Simulation summary

[PET-OMAD-S (machine-learned potential)] CsSr4 intermetallic [#166] (remark: without LO-TO splitting): highest Γ-point phonon frequency = 92 cm^-1
[r2SCAN+rVV10] Ga2TeSe [P-6m2], P-6m2 order with 30% unlike pairs: theoretical band gap = 0.5 eV [experimental value: GaTe0.5Se0.5 (alloy, monoclinic, C2/m): band gap = 1.8 eV (nanostructure, photoluminescence)]
[DFT (PBE)] cubic lead zirconate [#221], starting from the Pm-3m structure: V/N = 15 Å3/atom [experimental value: PbZrO3 (Pbam): volume = 14.27 Å³/atom (100 K, diffraction)]
[DFT (PBEsol)] CoPdSi2 (cobalt palladium silicide) [#4]: electronic DOS in a window of about ±0.2 eV centered on the Fermi energy = 0.424 states/eV per atom
[DFT (PBEsol)] In2CS [#156]: incompressibility = 73 GPa
[optB88-vdW+U] ordered MnSe0.75Te0.25 [#25] (remark: doubtful): average electron effective mass = 0.76 m₀
[TPSS] TaHf4C2N3 [R-3m], +0.8% biaxial strain in the (0001) plane: electronic DOS in a window of about ±0.2 eV centered on the Fermi energy = 0.282 states/eV per atom
[HSE06@PBE] cesium niobate [#99]: theoretical direct band gap = 4.161 eV